Task: estimate the DFT (PBE) result for wurtzite InN in P63mc (+1.5% biaxial strain in the (0001) plane).
Answer: mean atomic volume 16.4 Å^3/atom
In experiments on unstrained InN (P63mc), the volume is 15.39 Å³/atom (diffraction).

Q: What does PET-OMat-S (machine-learned potential) give for MgGdCo4 in F-43m (remark: not the ground state)?
A: The min. optical phonon freq. at Γ (imag. as negative) is 107.1 cm-1.

Task: estimate the EAM (force field) result for Fe5Co3Pt2 in R-3m.
Answer: mean atomic volume 11.6 Å^3/atom

Q: What does DFT (PBEsol) give for MgZn in Pm-3m (on the lattice of AgZn)?
A: The DOS within ~0.2 eV of E_F is 0.289 states/eV per atom and the avg. Fermi velocity v_F is 12.62 10⁵ m/s.

Q: What does HSE06 hybrid DFT give for an atomically thin sheet of ZrSeTe?
A: The calculated minimum direct energy gap is 1.385 eV.

Task: estimate the DFT (PBE) result for antifluorite Li2Se in Fm-3m.
Answer: ε(0) 8.2

Task: estimate the rigid-ion Morse (force field) result for ZrGeSi₂O₈ in C2.
Answer: mean atomic volume 16.1 Å^3/atom

Q: What does DFT (PBEsol) give for Ga₂TeS in R3̄m?
A: The DOS within ~0.2 eV of E_F is 0.414 states/eV per atom, the avg. Fermi velocity v_F is 8.564 10⁵ m/s, the G_H is 21.27 GPa, the polycrystalline Young's modulus (Hill) is 57.53 GPa, the elastic stiffness coefficient c11 is 94.64 GPa and the elastic stiffness coefficient c12 is 54.03 GPa.

Task: estimate the DFT (PBEsol) result for Ge3SiO8 in C2/m (-1.6% uniaxial strain along [100]).
Answer: mean atomic volume 8.9 Å^3/atom

Q: What does vdW-DF2 give for ScGe₂SbTe₅ in P3m1?
A: The calculated energy gap is 0.36 eV.

Q: What does Stillinger-Weber (force field) give for Zn₄HgS₅ in I4̄m2?
A: The mean atomic volume is 20.8 Å^3/atom.

Q: What does DFT (PBE) give for BaFe₂TiO₆ in R3 (under uniaxial strain of +2% in the [0001] direction) (remark: doubtful)?
A: The electron effective mass m* is 3.95 m_e.

Task: estimate the DFT-LDA result for SrNbO₃ in P4/mbm (under uniaxial strain of +0.8% in the [001] direction).
Answer: mean ε_trans -0.271 %

Q: What does MACE-MPA-0 (machine-learned potential) give for AlAsO₄ in I4̄ (in the unit cell of AlPO₄)?
A: The G_H is 17.16 GPa, the polycrystalline Young's modulus (Hill) is 41.46 GPa, the elastic stiffness coefficient c11 is 58.75 GPa, the elastic stiffness coefficient c12 is -9.95 GPa, the elastic stiffness coefficient c13 is 18.84 GPa and the elastic stiffness coefficient c33 is 42.58 GPa.

Task: estimate the r2SCAN meta-GGA result for chlorargyrite (AgCl) (+2.25% [110]/[001] shear strain).
Answer: calculated minimum direct energy gap 3.538 eV
In the lab, unstrained AgCl (Fm-3m) shows a smallest direct gap of 5.15 eV (single crystal, direct transition at zone centre).

Task: estimate the HSE06@PBE result for Ba3SSe2 in P-6m2.
Answer: calculated energy gap 2.95 eV

Task: estimate the DFT (PBEsol) result for FeBi₂SnO₆ in Cm (remark: not the ground state; doubtful: it includes the strain energy of another functional's geometry).
Answer: E_f -1.28 eV/atom

Q: What does DFT (PBEsol) give for IrCo in R3̄m ((0001)-plane biaxial strain: -0.8%)?
A: The cell parameter a is 2.614 Å, the c lattice constant is 12.46 Å, the density ρ is 16.96 g/cm^3, the mean NN distance is 2.568 Å, the minimum distance from Ir to its nearest neighbors is 2.568 Å and the longest Ir–X distance (X = first-shell neighbor) is 2.614 Å.

Task: estimate the DFT (PBEsol) result for Pt2Hg2O7 in Fd-3m (on the lattice of Ru2Hg2O7) (remark: doubtful: the average over energy may be far from the value at the Fermi level itself, and can even change the other way).
Answer: DOS within ~0.4 eV of E_F 0.492 states/eV per atom

Q: What does DFT (PBE) give for MgZn₇O₈ in Pm ((010)-plane biaxial strain: -0.8%)?
A: The electron effective mass m* is 0.18 m_e.

Q: What does r2SCAN+D4 give for CdZn₃S₄ in P3m1 ((101̄0)-plane biaxial strain: -0.75%)?
A: The calculated energy gap is 2.17 eV.
As measured, Cd0.25Zn0.75S (alloy, P63mc) has a band gap of 3.2 eV (film, optical absorption).

Q: What does DFT (PBEsol) give for Co₄GaGe₃ in R3 ((112̄0)-plane biaxial strain: -1%)?
A: The mean atomic volume is 11.9 Å^3/atom.

Q: What does DFT (PBE) give for Hg₂SSe in P3m1 ((0001)-plane biaxial strain: -2%)?
A: The min. optical phonon freq. at Γ (imag. as negative) is 20.46 cm-1.

Task: estimate the r2SCAN meta-GGA result for brannerite-type ThTi₂O₆ (under uniaxial strain of +1% in the [001] direction).
Answer: longest Th–X distance (X = first-shell neighbor) 2.348 Å and mean ε_trans -0.228 %